formula  space group  case  method  remark  result  experiment
ordered Si0.5Ge0.5  #40  +2% uniaxial strain along [010]  DFT-PBEsol  without LO-TO splitting  maximum zone-center phonon frequency (no LO-TO splitting) 463 cm⁻¹  Si0.5Ge0.5 (diamond-type random alloy, Fd-3m): highest zone-centre phonon 490 cm⁻¹ (film, 300 K, Raman scattering)
ordered In0.5Al0.5N  #8  +3% uniaxial strain along [100]  DFT (LDA)  -  largest In–ligand distance in the first coordination shell 2.157 Å; average strain perpendicular to the loading direction -0.839 %  -
ordered Ge0.5Si0.5O2  #65  -  revPBE  -  calculated min. direct gap 2.760 eV  -
stannite Cu2CoSiS4  -  -  DFT-r2SCAN  -  magnetic moment 0.00 μ_B/atom  -
AuAlTeSe  #25  -  r²SCAN+rVV10  doubtful: it includes the strain energy of another functional's geometry  enthalpy of formation -0.27 eV per atom  -
LaNi2Si3  #191  -  PET-OMAD-S (machine-learned potential)  -  volume per atom 14.6 Å³/atom  -
CaMgZn4As4  #10  -  DFT-HSE06  -  calculated min. direct gap 0.915 eV  -
In4GaAlN6  #156  -  PET-OMAD-S (machine-learned potential)  without LO-TO splitting  maximum zone-center phonon frequency (no LO-TO splitting) 730 cm⁻¹  -
sudburyite (PdSb)  -  +1.5% biaxial strain in the (10-10) plane  DFT-PBEsol  -  density of states within about 0.2 eV of the Fermi energy 0.467 states/eV per atom  -
Ru3Co3Al2  P-6m2  -  DFT-PBEsol  -  volume per atom 12.4 Å³/atom  -
Bi4O4TeSe  #65  -  DFT-r2SCAN  -  directionally averaged hole effective mass (harmonic mean) 0.431 m_e  -
Mn2AuZn  P4/mmm  +2.25% uniaxial strain along [110]  DFT-PBE  not the ground state  density of states within about 0.2 eV of the Fermi energy 0.650 states/eV per atom; ⟨v_F⟩ 4.289 10⁵ m/s; degree of spin polarisation around E_F -46.33 %; max. atomic spin moment m_s 3.668 Bohr magnetons; total energy per atom referenced to zero strain 2.277 meV atom⁻¹; uniaxial stress (tension positive) 1.837 GPa  -
ordered NaTa0.5Nb0.5O3  #123  -  RPBE  doubtful  directionally averaged hole effective mass (harmonic mean) 1.683 m_e  -
Nb3Mo2N5  #12  on the lattice of Nb3Cr2N5  RPBE  -  density of states within about 0.2 eV of the Fermi energy 0.487 states/eV per atom  -
Sr2CuO2I2  -  two-dimensional crystal, +1% biaxial strain in its plane  DFT-PBE  -  total energy per atom referenced to zero strain 1.771 meV atom⁻¹  -
Ti3SeS2  #8  -  DFT-PBEsol  doubtful  density of states within about 0.2 eV of the Fermi energy 0.190 states/eV per atom  -